Computed values

triclinic CuPbAsO₄ (space group P1̄), -1.5% biaxial strain parallel to (001) by r2SCAN+SOC → calculated direct band gap 2.157 eV
tetragonal Ag₅BrI₄ (space group I4/mmm), +2% biaxial strain parallel to (110) by GFN1-xTB (tight binding) → strain energy 6.564 meV/atom, avg. in-plane stress (+ = tension) 1.753 GPa
rhombohedral Y₂AgC (space group R3̄m) by r²SCAN → volume 21.1 Å³/atom
BiGaF6 (space group R-3), -0.5% biaxial strain in the (11-20) plane by DFT-LDA → strain energy 0.141 meV/atom, avg. in-plane stress (+ = tension) -0.330 GPa
tetragonal TiZnIn₂ (space group P4/mmm) by r²SCAN (remark: doubtful: differences from other cells or methods may come from unequal k-meshes, smearings or other settings) → lowest ω_opt(Γ) (< 0 if imaginary) 98.28 cm-1
FeAu5 (space group Cmmm), on the lattice of PdAu5 by GGA-PBEsol → N(E) within ~0.2 eV of EF 0.888 states/eV per atom, spin polarization around the Fermi energy -68.76 %, highest spin magnetic moment among all atomic sites 3.178 μB
cubic Mg₂HgGe (space group Fm3̄m) by vdW-DF2 → bulk elastic modulus 41 GPa
tetragonal V₂RhGa (space group P4/mmm) by GGA-PBEsol → ρ0 × λ (∥ c) 9.116 10⁻¹⁶ Ω m²
trigonal Se (space group P3₁21) by r2SCAN+D3(BJ) (remark: doubtful: two programs disagree under rev-vdW-DF2) → volume 27.0 Å³/atom [experiment: volume 27.26 Å³/atom (diffraction)]
monoclinic Sr₂Ca₄TeS₅ (space group C2) by r²SCAN → crystal density 3.301 g/cm^3, average distance from each atom to its closest neighbor 2.889 Å, a 7.276 Å, unit-cell parameter b 12.59 Å, c-axis lattice parameter 7.263 Å, lattice angle β of the conventional cell 109.5 °
monoclinic RbCu₃S₂ (space group C2/m) by r2SCAN0 → volume 18.9 Å³/atom
tetragonal Rb₂K₂Na₄Se₃S (space group I4mm) by r2SCAN+D4 (remark: doubtful) → harmonic mean of the directional hole effective masses 1.398 m0
rhombohedral YCd₂BiO₆ (space group R3) by r2SCAN+rVV10 → electron effective mass 0.29 m0
MgLi2SiTe4 (space group I-42m) by r²SCAN → volume 30.4 Å³/atom
rhombohedral Sb₂GaP₃ (space group R3) by r²SCAN (remark: without LO-TO splitting) → highest optical phonon frequency at Γ 306 cm-1
hexagonal BiHBr₂ (space group P6₃/mmc) by r2SCAN+D3(BJ) → calculated direct band gap 1.256 eV